* zinc silicate-III (Pnma, #62), (210) surface plane: DFT (r2SCAN) ionization energy 7.31 eV
* tetragonal ZrCuSiAs (P4/nmm, #129), (111) surface plane: r2SCAN+rVV10 electron work function 4.39 eV
* orthorhombic Lu(SeO3)Cl (Pnma, #62): an estimate of Ce³⁺'s light (r2SCAN+U ΔSCF and a learned potential's force constants, scaled to measurement) estimated photon energy of 5d → 4f emission from trivalent cerium 3.43 eV
* monoclinic Zn3TeSe2 (Cc, #9), Ge atom occupying a Se lattice site: r2SCAN+rVV10, against HSE06's band edges position of the defect's donor level below E_CBM 1.85 eV, defect luminescence band maximum 0.31 eV, classical barrier for nonradiative carrier capture 0.08 eV
* Na2TiF5 (P21/c): DFT (r2SCAN) G-modulus 20 GPa, Young modulus 52 GPa
* tetragonal Pt6ZnIn (P4/mmm, #123), (112) surface plane: DFT (r2SCAN) electron work function 5.05 eV
* monoclinic Ba2Cu2S3 (C2/m, #12), (001) surface plane: DFT (r2SCAN) surface energy σ 0.37 J/m2
* Zr2CoAl3 (R-3m), (21-31) surface: DFT (r2SCAN) electron work function 3.87 eV
* monoclinic Sr2RuTaO6 (C2/m, #12), (111) surface plane: DFT (r2SCAN) surface energy σ 1.42 J/m2
* trigonal Hf6CO2 (P-31m, #162), (10-10) surface plane: DFT (r2SCAN) electron work function 3.23 eV
* monoclinic Ga4SnO8 (C2/m, #12), Cu interstitial: a hydrogen-like model (on r2SCAN's band mass) (remark: a hydrogen-like estimate) position of the defect's donor level below E_CBM 0.04 eV
* triclinic Ba7W16O48Te (P1, #1): r2SCAN+U ρ_calc 7.18 g/cm³, E_compound − E_competing phases 116 meV per atom
* Mg3Pd4In2 (P-3m1): r2SCAN+rVV10 G-modulus 30 GPa, Young modulus 81 GPa
* orthorhombic VWAsP (Pmn21, #31): r2SCAN+rVV10 ΔHf -0.50 eV per atom
* Pm4HgSe3 (I4/mmm): r2SCAN+rVV10 bulk modulus B0 76 GPa
* Th2CI3 (C2/m), (40-3) surface: r2SCAN+D4 electron work function 3.59 eV
* Mg2CdWO6 (R3): a hybrid's calculation of manganese's light (HSE06 ΔSCF on r2SCAN+U's structure, scaled to measurement) Eem(Mn²⁺) 1.639 eV
* rhombohedral Fe3Sn2 (R-3m, #166): DFT-PBEsol G-modulus 65 GPa, Young modulus 164 GPa
* Ni15Ti4O24 (P-3m1), neutral Ni vacancy, Ni-rich: r2SCAN+U E_f 4.07 eV
* RbSmS2 (R-3m): r2SCAN+rVV10 bulk modulus B0 47 GPa
* cubic NiBeP (F-43m, #216): DFT (r2SCAN) ΔHf -0.44 eV per atom
* MgC2S2O6F6 (R-3): HSE06+D3 cell volume per atom 13.3 Å^3/atom
* ThFe2Co3 (Cmmm): DFT (r2SCAN) cell volume per atom 14.8 Å^3/atom
* trigonal LaCrTeO6 (P-31c, #163), (10-12) surface plane: r2SCAN+U surface energy σ 1.16 J/m2